Crystal & Space group & Theory & Result & experiment \\
\hline
trigonal BiTeI (bismuth tellurium iodide) & P3m1 & revPBE+D3 & computed bandgap energy 1.15 eV & band gap 0.38 eV (trigonal layered ambient-pressure phase) \\
Nb2CAs MAX phase & P63/mmc & B3LYP & bulk modulus B$_0$ 206 GPa & bulk modulus 224 GPa (295 K, synchrotron X-ray diffraction in a diamond anvil cell to 41 GPa) \\
rock-salt PbSe & Fm-3m & r2SCAN+D4 & mean atomic volume 29.1 Å3/atom & volume 28.71 Å³/atom (diffraction) \\
V$_2$GeC MAX phase & - & r²SCAN & mean atomic volume 11.7 Å3/atom & - \\